{"formula": "RaCuO2I", "sg": "Cmcm", "xc": "HSE06 hybrid DFT", "calculated direct band gap [eV]": 1.63, "ρ [g/cm³]": 5.83, "decomposition energy ΔEd (compound minus competing phases) [meV/atom]": 9}
{"formula": "CsAlI4", "sg": "P21/c", "xc": "HSEsol", "calculated direct band gap [eV]": 4.31, "bandgap calculated with spin–orbit coupling (SOC) [eV]": 4.14, "ρ [g/cm³]": 4.14, "decomposition energy ΔEd (compound minus competing phases) [meV/atom]": -95}
{"formula": "NaAlS2", "sg": "Pna21", "xc": "HSE06 hybrid DFT", "calculated direct band gap [eV]": 4.88}
{"formula": "Cu2Zn2Al4Te9", "sg": "C2", "xc": "HSE06 hybrid DFT", "calculated direct band gap [eV]": 2.28}
{"formula": "CsNiFeF6", "sg": "P-4m2", "xc": "r2SCAN+U", "calculated direct band gap [eV]": 1.61}
{"formula": "Li6O2(O2)", "sg": "P-3m1", "xc": "r2SCANh", "calculated direct band gap [eV]": 5.25, "ρ [g/cm³]": 2.11, "decomposition energy ΔEd (compound minus competing phases) [meV/atom]": 46}
{"formula": "Ba2MgMoO6", "sg": "P-3m1", "xc": "r2SCAN meta-GGA", "calculated direct band gap [eV]": 2.60, "experiment": "Ba2MgMoO6 (Fm-3m): band gap = 2.7 eV (powder, diffuse reflectance)"}
{"formula": "ZnInGaSe4", "sg": "I-4", "xc": "r2SCANh", "calculated direct band gap [eV]": 2.27, "ρ [g/cm³]": 5.24, "decomposition energy ΔEd (compound minus competing phases) [meV/atom]": 4}
{"formula": "Li3BeF5", "sg": "P-421m", "xc": "r2SCAN meta-GGA", "calculated direct band gap [eV]": 8.74}
{"formula": "CaBiI3", "sg": "P21/m", "xc": "r2SCAN+rVV10", "calculated direct band gap [eV]": 1.02}
{"formula": "BeO", "sg": "P42/mnm", "xc": "HSE06 hybrid DFT", "calculated direct band gap [eV]": 9.23, "ρ [g/cm³]": 2.94, "experiment": "density = 2.69 g/cm³ (beta, tetragonal); BeO (wurtzite, P63mc): band gap = 10.6 eV"}
{"formula": "Cu2IO6", "sg": "C2", "xc": "r2SCAN+rVV10", "calculated direct band gap [eV]": 0.65}